First-principles data

[HSE06] Cd4HgSeTe4 (I-4), +2.4% [110] uniaxial strain (remark: without LO-TO splitting): top zone-centre optical mode = 168 cm^-1
[HSE06] Ag2InGaO4 (silver indium gallium oxide) (P-3m1): V/N = 13 Å3/atom
[HSE06] Ba-Ca-Au compound Ba3CaAu (Pm-3m): D(E) averaged from about 0.2 eV below to about 0.2 eV above E_F = 0.782 states/eV per atom
[r²SCAN] InGaF6 (R-3): CBM effective mass = 0.51 m0
[MACE-MPA-0 (machine-learned potential)] Hf5S (hafnium sulfide) (C2/m): lowest ω_opt(Γ) (< 0 if imaginary) = -51.04 cm^-1
[r²SCAN] AlB2-type MgB2 (P6/mmm): D(E) averaged from about 0.4 eV below to about 0.4 eV above E_F = 0.213 states/eV per atom, directionally averaged bare plasma frequency = 7.094 eV, in-plane Drude plasma frequency = 7.259 eV, intraband plasma energy for polarisation parallel to the c axis = 6.752 eV, ⟨ρλ⟩ (orientational average) = 9.313 10⁻¹⁶ Ω m², ρλ perpendicular to the c-axis = 8.645 10⁻¹⁶ Ω m² [measured: plasma energy 6.3 eV (roughly, along c, from the spectral weight below 1.7 eV, at room temperature, by ellipsometry and reflectivity, on a single crystal), plasma energy 6.3 eV (in the basal plane, 295 K, ellipsometry and reflectivity)]
[PBEsol] Ba2AgN (barium silver nitride) (R3m) (remark: doubtful): hole effective mass (harmonic mean over directions) = 0.708 m0
[rVV10] HfZrSnS6 (hafnium zirconium tin sulfide) (Cm), +2% biaxial strain parallel to (001): lowest ω_opt(Γ) (< 0 if imaginary) = 48.03 cm^-1
[PET-MAD-S 1.6 (machine-learned potential)] Au-Sn compound Au7Sn (Fm-3m): longitudinal acoustic velocity (polycrystalline average) = 2.795 km s⁻¹, isotropic aggregate V_S = 0.921 km s⁻¹, elastic-constant Debye temperature T_D = 118.2 K
[LDA] Y-Cu-Al compound YCu3Al2 (Cmmm): V/N = 15 Å3/atom
[r²SCAN] CuAgGe4P6 (Cm): V/N = 20 Å3/atom
[r²SCAN] Hf3Te2Se (R32): mass per unit volume = 10.88 g/cm^3, average distance from each atom to its closest neighbor = 2.823 Å, unit-cell edge length a = 6.370 Å, cell parameter along the c axis = 11.33 Å, mean Hf-site bond distance (CN = 6) = 2.843 Å
[PBEsol] Mo-Ru compound MoRu2 (I4/mmm): D(E) averaged from about 0.2 eV below to about 0.2 eV above E_F = 1.258 states/eV per atom, average Fermi velocity = 4.435 10⁵ m/s, directionally averaged bare plasma frequency = 7.929 eV, in-plane Drude plasma frequency = 8.352 eV, intraband plasma energy for polarisation parallel to the c axis = 7.006 eV, ⟨ρλ⟩ (orientational average) = 4.335 10⁻¹⁶ Ω m²
[HSE06+D3(BJ)] Sn3SSe3Te2 (P3m1): enthalpy of formation = -0.3 eV per atom
[N12] Pt-Rh compound PtRh (R-3m): V/N = 14 Å3/atom
[PET-OMAD-S (machine-learned potential)] antifluorite Mg2Ge (Fm-3m) (remark: without LO-TO splitting): top zone-centre optical mode = 249 cm^-1